With PBEsol, we obtain for In4Al2Sb2PN3 (Pm) a density of 5.645 g/cm³, a mean distance to the nearest neighbour of 2.228 Å, a lattice constant a of 6.207 Å, a lattice constant b of 3.405 Å, a lattice constant c of 11.69 Å and a β of the conventional cell of 98.77 °.
Calculations on zinc-blende ZnS (F4̄3m, no. 216) with PBEsol yield a density of 4.214 g/cm³, a mean distance to the nearest neighbour of 2.319 Å, a lattice constant a of 5.355 Å and a mean distance from the Zn site to its 4 nearest neighbours of 2.319 Å. When it is measured, the density is 4.09 g/cm³ (sphalerite) and a = 5.42 Å (zinc blende, 300 K).
With LDA, we obtain for the yttrium aluminum nitride Y₃Al₅N₈ (Cmm2, no. 35) a density of 5.070 g/cm³, a mean distance to the nearest neighbour of 2.072 Å, a lattice constant a of 6.092 Å, a lattice constant b of 8.980 Å, a lattice constant c of 6.151 Å and a mean distance from the Al site to its 6 nearest neighbours of 2.132 Å.
With PBEsol, we obtain for bct Sn (I4/mmm, no. 139) a density of 7.553 g/cm³, a mean distance to the nearest neighbour of 3.242 Å, a lattice constant a of 3.850 Å, a lattice constant c of 3.521 Å and a mean distance from the Sn site to its 6 nearest neighbours of 3.242 Å. Measurements on it find a = 3.182, c = 5.831 Å (diffraction). Measurements on Sn (white tin, I41/amd) find a density of 7.3 g/cm³ (293 K).